First-principles data

When ZrRhAu2 in P4/mmm is calculated with BEEF-vdW, the density of states within about 0.2 eV of the Fermi level is 1.204 states/eV per atom and the mean Fermi velocity is 2.040 10⁵ m/s. We ran r²SCAN on Cu3 In1 in No. 221 and found that its bulk modulus is 130 GPa. When bridgmanite (MgSiO3) in No. 62 is calculated with PBEsol+D3(BJ), the volume is 8 Å³ per atom. Experimentally, it has a volume of 8.12 Å³/atom (diffraction). When RbK3O2 in P-4m2 is calculated with PET-OMAD-S (machine-learned potential), the bulk modulus is 31 GPa. We ran LDA on C4 Ge1 Si4 Sn1 in No. 156 and found that its computed band gap is 0.0 eV. When Cu2 Mg1 Sr1 Zn2 in No. 164 is calculated with r²SCAN, the volume is 19 Å³ per atom. We ran SevenNet-l3i5 (machine-learned potential) on O4 Pt1 Sn1 in No. 109 and found that its lowest optical phonon at the zone centre (negative if imaginary) is 40.59 cm⁻¹. We ran SevenNet-0 (machine-learned potential) on As1 Nb1 P1 in No. 12 ([001]–[010] shear strain: +1.2%) (remark: without LO-TO splitting) and found that its top optical phonon is 286 cm⁻¹. When Ru2 W1 Zn1 in No. 225 (P = 7.5 GPa) is calculated with vdW-DF3-opt1 (remark: without LO-TO splitting), the top optical phonon is 255 cm⁻¹. When C3 Si2 Zr1 in No. 44 is calculated with LDA (remark: doubtful: it includes the strain energy of another functional's geometry), the energy of formation is 0.0 eV per atom. We ran PBEsol on Pb3O4 in Pbam (+1.5% biaxial strain in the (100) plane, other dimensions held) and found that its energy relative to the unstrained cell is 3.359 meV/atom and its mean in-plane stress, positive in tension is 2.068 GPa. We ran LDA on ScCuAl2 in P4/mmm and found that its lowest optical phonon at the zone centre (negative if imaginary) is 124.6 cm⁻¹. We ran HSE06 on Ba5SnS6 in C2/m and found that its energy of formation is -2.0 eV per atom. When Ir5Co in P4/mmm is calculated with r²SCAN, the volume is 14 Å³ per atom. We ran WC on Ag2 As1 O8 P1 Sr2 in No. 38 and found that its mean electron mass is 0.38 electron masses. We ran PET-OMat-S (machine-learned potential) on As2 Mg2 Na1 Rb1 in No. 99 and found that its elastic constant C44 is 9.12 GPa, its Poisson's ratio (Hill average) is 0.222, its longitudinal speed of sound in a polycrystal is 3.340 km/s, its transverse speed of sound in a polycrystal is 1.997 km/s and its elastic Debye temperature is 217.4 K.